Simulation summary

| formula | symmetry | case | lab value | theory | remark | result |
|---|---|---|---|---|---|---|
| Ba₂MgAu₄Ge₃ | No. 115 | neutral Mg self-interstitial (Mgᵢ), 30-atom cell, from the pure elements | - | r2SCAN | - | formation energy 0.99 eV |
| InAl₄N₅ | No. 44 | neutral In antisite on the Al site (In_Al) (site 1 of 2), 50-atom cell | Al0.8In0.2N (alloy, P63mc): band gap 4.24 eV (film, along c, 300 K, spectroscopic ellipsometry) | DD-r²SCANH | - | calculated widest gap near the Fermi level 4.076 eV; calculated gap between filled and empty levels 4.076 eV |
| NbRh₅Si | No. 123 | - | - | HSEsol | - | density of states within about 0.4 eV of the Fermi level 0.501 states/eV per atom |
| InSe₃ | No. 1 | 2D slab, 2 layers | - | r²SCAN+D3(BJ) | - | cleavage energy 0.32 J/m2 |
| FeCoAl | No. 156 | neutral Fe antisite on the Co site (Fe_Co) (8-fold site), 36-atom cell, from the pure elements | - | r2SCAN | doubtful: a reported test of magnetic order or of stability may not show what is said of it | formation energy 0.28 eV |
| GeSi5 | P2/c | (001) surface, 16.4 Å film, hydrogen-capped | - | sX-LDA | doubtful: the cell's symmetry or starting geometry may have kept it from a lower structure | electron affinity 4.04 eV |
| Cu₃ZnTe₄ | No. 215 | neutral Cu antisite on the Te site (Cu_Te), 32-atom cell | - | r2SCAN | - | mean outward shift of the defect site's first shell of neighbours -0.229 Å; largest shift of a host atom 0.526 Å |
| HfCoSi | P4/nmm | (100) surface, 11.1 Å film | - | PBEsol | - | calculated band gap 0.00 eV |